We ran vdW-DF3-opt2 on Hf2Co2Ag in P4/mbm and found that its electronic DOS in a window of about ±0.2 eV centered on the Fermi energy is 0.885 states/eV per atom.

We ran LDA (VWN) on MnV2 in I4/mmm and found that its electronic DOS in a window of about ±0.2 eV centered on the Fermi energy is 0.497 states/eV per atom and its ⟨vF⟩ is 5.081 10⁵ m/s.

When MnFe4Pt3Ni4 in Pmmm is calculated with HSE06 (remark: doubtful: it relaxed to a cell whose proportions differ from the given one's by over 8%), the E_form is -0.44 eV per atom.

In the lab, NbP (I41md) shows a bulk modulus of 207 GPa (synchrotron XRD in a diamond anvil cell). We ran r2SCAN on NbP in Pnma and found that its bulk modulus B0 is 189 GPa.

When CoPd2IrGe8 in C2 (at 9 GPa) is calculated with LAK, the electronic DOS in a window of about ±0.4 eV centered on the Fermi energy is 0.247 states/eV per atom.

We ran r2SCAN on ordered In0.8Ga0.2As0.2Sb0.8 in Imm2 (ε_biax = +0.8% in the (001) plane) and found that its average volume per atom is 32.8 Å3/atom.

Experiment gives Mg3P2 (Ia-3) a band gap of 1.6 eV (approximate value). When Mg3P2 in C2/m is calculated with HSE06, the theoretical lowest direct bandgap is 2.536 eV and the directional harmonic mean hole mass ⟨1/mh*⟩⁻¹ is 0.461 mₑ.

When ordered Hf0.5Zr1.5PbAs in P3m1 is calculated with PBEsol, the average volume per atom is 22.1 Å3/atom.

We ran PBEsol on Mn4Nb5Rh in P4/mmm and found that its optical reflectivity at a wavelength of 589 nm is 65.67 %, its real part of the complex refractive index at 193 nm is 0.803 and its k at 193 nm is 2.904.

We ran OFR2 on Co2PdCu2 in C2/m (spins parallel) and found that its max. atomic spin moment ms is 1.729 Bohr magnetons.

We ran PBEsol on Co4Ru3Sn2 in P-3m1 (keeping the Fe3Co4Sn2 lattice) and found that its avg. NN distance rNN is 2.407 Å and its avg. NN distance at the Ru site (14 neighbors) is 2.738 Å.

When CsPdO6I in P312 is calculated with HSE06, the theoretical band-gap energy is 3.16 eV.

When Co3Ge3Pd2 in P3m1 is calculated with PBEsol, the lattice parameter a is 2.845 Å, the unit cell dimension c is 15.07 Å, the density is 9.547 g/cm³ and the avg. NN distance rNN is 2.437 Å.

We ran BLYP on O5Os2P in I41/amd ([001] axis strained uniaxially by -3%) and found that its theoretical band-gap energy is 0.00 eV.

We ran HSE06 on cubic perovskite F3MnTl ([001] axis strained uniaxially by +2%) and found that its magnetic moment per atom is 0.00 μ_B/atom.

When AgF6Rb2Ru in Fm-3m is calculated with PBEsol, the E_form is -1.96 eV per atom.

When a free-standing 2D crystal of Se8Sn3Ti is calculated with MS0, the E_vac − E_VBM is 5.99 eV.

We ran TPSSh on C4H5F3O3 in P-1 (at 3 GPa) and found that its theoretical band-gap energy is 6.15 eV.

When AgNiS2 in P63/mmc (ε_biax = +0.75% in the (0001) plane) is calculated with r2SCAN, the average volume per atom is 17.7 Å3/atom.

We ran PET-MAD-S 1.6 (machine-learned potential) on NbRh6TiTl4 in Cmmm and found that its minimum optical phonon frequency ω_min at the Γ point (imaginary modes negative) is 48.93 1/cm.

We ran PET-MAD-S 1.6 (machine-learned potential) on Ag2P2Sn in P-3m1 and found that its single-crystal elastic constant C44 is 50.16 GPa and its Voigt-Reuss-Hill Poisson ratio ν_VRH is 0.392.

When In2Ir in Fddd ([100] axis strained uniaxially by -0.75%) is calculated with PBEsol, the average volume per atom is 19.6 Å3/atom.

We ran PBEsol on Ag3PS4 in P-43m and found that its polycrystalline longitudinal sound velocity is 4.219 km/s, its transverse wave speed cT in a polycrystalline solid is 1.746 km/s and its Debye temperature (elastic) is 213.4 K.

We ran PET-OMat-S (machine-learned potential) on AsLaRb in Imm2 and found that its average volume per atom is 34.2 Å3/atom.

We ran HSE06 on ordered Mg0.25Cd0.5Zn0.25Te in R3m (R3m ordering, 20% unlike pairs) and found that its energy difference ΔE with respect to the R3m arrangement having 40% dissimilar-atom pairs is 1.430 meV per atom.

We ran SevenNet-0 (machine-learned potential) on NbTi4N5 in I4/mmm and found that its average volume per atom is 9.9 Å3/atom.

When HgSnS in Cmcm (at 0.5 GPa) is calculated with HSE06, the theoretical band-gap energy is 0.00 eV.

We ran vdW-DF-C09 on Pt4NiCu5 in P4/mmm (on the lattice of Pt4AuCu5) and found that its theoretical band-gap energy is 0.00 eV.

Experiment gives SnTe (NaCl structure (B1), Fm-3m) a formation enthalpy of -61.2 kJ/mol, or -0.317 eV/atom (298 K). When SnTe in I4/mmm is calculated with r2SCAN, the E_form is -0.21 eV per atom.

When ordered CuAl0.5Ga0.5O2 in R-3m is calculated with HSE06, the density is 5.705 g/cm³, the avg. NN distance rNN is 1.881 Å, the lattice parameter a is 2.917 Å, the unit cell dimension c is 34.10 Å and the avg. NN distance at the Cu site (2 neighbors) is 1.858 Å.

We ran PBEsol on MoPd2 in Immm and found that its average volume per atom is 14.5 Å3/atom.

Experimentally, PbTe (Fm-3m) has a volume of 33.61 Å³/atom (298 K, diffraction). We ran r2SCAN on PbTe in Pm-3m and found that its average volume per atom is 31.7 Å3/atom.